* ordered RuGe0.25Si0.75 in R3: vdW-DF2 (remark: doubtful: it includes the strain energy of another functional's geometry) formation enthalpy -0.12 eV atom⁻¹
* GeNi2Pd2Si3 in Pm: MACE-MPA-0 (machine-learned potential) Hill-averaged shear modulus GH 63.83 GPa, VRH Young's modulus 167.6 GPa
* α-HgS: r2SCAN volume per atom 25.4 Å3/atom; vs measured: volume = 23.55 Å³/atom (diffraction)
* LuO7Si2Y in C2, ε_biax = -0.75% in the (001) plane: PBE0@PBE calculated smallest valence-to-conduction band gap at the same k-point 7.490 eV
* LuO3Y in P2_1/m: MACE-MPA-0+D3(BJ) (machine-learned potential) lowest optical phonon frequency at Γ (imaginary shown as negative) 88.89 cm-1
* AlCHfNb in P-3m1, 0% unlike-species pairs, P-3m1 ordering: PW91 electronic density of states near the Fermi level (within about 0.4 eV) 0.355 states/eV per atom
* SnGeO4, sheet, -0.8% uniaxial strain along a shortest lattice vector: PBE conduction band minimum below the vacuum level 5.65 eV
* CHfN3Ti3 in Amm2, ε_biax = +1.5% in the (100) plane: PBE cell length a 3.060 Å, lattice parameter b 8.830 Å, c-axis lattice parameter 6.257 Å, ρ 7.388 g/cc, average distance from each atom to its closest neighbor 2.164 Å, smallest first-neighbour distance of nitrogen 2.163 Å
* NiW in P4/mmm: PBEsol elastic stiffness constant C13 214.4 GPa, elastic stiffness constant C33 387.9 GPa, elastic stiffness constant C44 170.9 GPa, polycrystalline Poisson's ratio ν (Hill average) 0.321, longitudinal sound velocity vl (polycrystalline) 5.322 km s⁻¹, transverse wave speed cT in a polycrystalline solid 2.733 km s⁻¹
* As2MgSi in R-3m: PBE electronic density of states near the Fermi level (within about 0.2 eV) 0.436 states/eV per atom, avg. Fermi velocity vF 6.263 10⁵ m/s
* InGa3TeSe3 in P3m1, +2.4% shear strain between [1-100] and [11-20]: PBE+D3(BJ) average distance from each atom to its closest neighbor 2.537 Å, smallest first-neighbour distance of tellurium 2.630 Å, maximum first-shell Te–neighbour separation r_max 2.638 Å
* InGaPSb in Pmm2, +2.4% biaxial strain in the (100) plane, other dimensions held: PBE elastic strain energy 12.12 meV per atom, mean biaxial stress (tension positive) 2.772 GPa